{"compound": "W12TaMo", "space_group": "P-1", "method": "PBEsol", "mean atomic volume [Å3/atom]": 16}
{"compound": "4H-Ge", "method": "PBEsol", "mean atomic volume [Å3/atom]": 23, "lab value": "Ge (Fd-3m): volume 22.63 Å³/atom (diffraction)"}
{"compound": "hexagonal Mo2SSe3", "space_group": "P-6m2", "system": "-0.5% biaxial strain parallel to (0001)", "method": "MACE-MPA-0+D3(BJ) (machine-learned potential)", "mean atomic volume [Å3/atom]": 19}
{"compound": "Sr2TiCrO6", "space_group": "P4/mmm", "method": "PBE+U", "mean atomic volume [Å3/atom]": 12}
{"compound": "rhombohedral BiSbSTe2", "space_group": "R3m", "method": "LDA", "mean atomic volume [Å3/atom]": 29}
{"compound": "MgZnO2", "space_group": "P4/mmm", "method": "LDA", "mean atomic volume [Å3/atom]": 9}
{"compound": "cubic Mg-Li-Sn compound MgLi2Sn", "space_group": "Fm-3m", "method": "SevenNet-l3i5 (machine-learned potential)", "mean atomic volume [Å3/atom]": 19}
{"compound": "monoclinic hafnium zirconium oxide HfZrO4", "space_group": "P21/m", "method": "PET-OMAD-S (machine-learned potential)", "mean atomic volume [Å3/atom]": 21}
{"compound": "NiAs-type MoN", "space_group": "P63/mmc", "method": "PBE", "mean atomic volume [Å3/atom]": 10, "lab value": "MoN (P63mc): volume 10.01 Å³/atom (diffraction)"}
{"compound": "tetragonal Zr2GeSiO8", "space_group": "P-4m2", "method": "PET-OMat-S (machine-learned potential)", "mean atomic volume [Å3/atom]": 25}
{"compound": "monoclinic hafnium zirconium silicide HfZrSi2", "space_group": "P21/m", "system": "-0.5% biaxial strain parallel to (001)", "method": "WC", "mean atomic volume [Å3/atom]": 17}
{"compound": "rock-salt LiBr", "space_group": "Fm-3m", "method": "PET-OMAD-S (machine-learned potential)", "mean atomic volume [Å3/atom]": 20, "lab value": "volume 20.81 Å³/atom (diffraction)"}
{"compound": "tetragonal W-Nb compound WNb3", "space_group": "P4/mmm", "system": "+1.6% biaxial strain parallel to (100)", "method": "PBEsol", "mean atomic volume [Å3/atom]": 17}
{"compound": "delafossite PtCoO2", "system": "under uniaxial strain of +3% in the [0001] direction", "method": "PET-OMat-S (machine-learned potential)", "mean atomic volume [Å3/atom]": 11}
{"compound": "hexagonal FeGe", "system": "FM", "method": "TPSS", "mean atomic volume [Å3/atom]": 14, "lab value": "FeGe (P213): volume 12.89 Å³/atom (diffraction)"}
{"compound": "monoclinic TaSbO5", "space_group": "Pm", "method": "PET-MAD-S 1.6+D3(BJ) (machine-learned potential)", "mean atomic volume [Å3/atom]": 14}
{"compound": "rhombohedral cesium gallium niobium bromide Cs4GaNbBr12", "space_group": "R-3m", "system": "under uniaxial strain of +1% in the [1-100] direction", "method": "PBE", "mean atomic volume [Å3/atom]": 39}
{"compound": "orthorhombic Hf-Au-In compound Hf2Au3In3", "space_group": "Amm2", "method": "PBEsol", "mean atomic volume [Å3/atom]": 19}
{"compound": "monoclinic ZrSiO4", "space_group": "P2/c", "system": "under an applied pressure of 6 GPa", "method": "PBE", "mean atomic volume [Å3/atom]": 11, "lab value": "ZrSiO4 (I41/amd) at ambient pressure: volume 10.88 Å³/atom (diffraction)"}
{"compound": "Al2AsSb", "space_group": "R3m", "method": "SevenNet-0 (machine-learned potential)", "mean atomic volume [Å3/atom]": 27}
{"compound": "HfZr3Se8", "space_group": "P-3m1", "system": "+0.8% biaxial strain in the (0001) plane", "method": "GFN1-xTB (tight binding)", "remark": "doubtful: it relaxed to a cell whose proportions differ from the given one's by over 8%", "mean atomic volume [Å3/atom]": 25}
{"compound": "trigonal Ga2NP", "space_group": "P3m1", "method": "SevenNet-0 (machine-learned potential)", "mean atomic volume [Å3/atom]": 17}
{"compound": "orthorhombic calcium lead zirconium oxide CaPbZr2O6", "space_group": "Pmm2", "method": "MACE-MPA-0 (machine-learned potential)", "mean atomic volume [Å3/atom]": 15}
{"compound": "B2 FeCo", "space_group": "Pm-3m", "method": "MEAM (force field)", "mean atomic volume [Å3/atom]": 12, "lab value": "volume 11.66 Å³/atom (diffraction)"}